Benchmark for hydromagnesite (Mg5(CO3)4(OH)2·4H2O)

Volume. Measurements give 9.33 Å³/atom (diffraction). Calculations give 9.12 Å³/atom with r2SCAN+rVV10.

Density. Measurements give 2.254 g/cm³ (298 K) and 2.25 g/cm³ (hydromagnesite, calculated from X-ray cell). Calculations give 2.3 g/cm³ with r2SCAN+rVV10.

Formation energy. In the lab it is -6514.9 kJ/mol for Mg5(CO3)4(OH)2(H2O)4, or -1.8249 eV/atom (formation enthalpy, hydromagnesite, 298.15 K). Calculations give -1.815 eV/atom with r2SCAN+rVV10.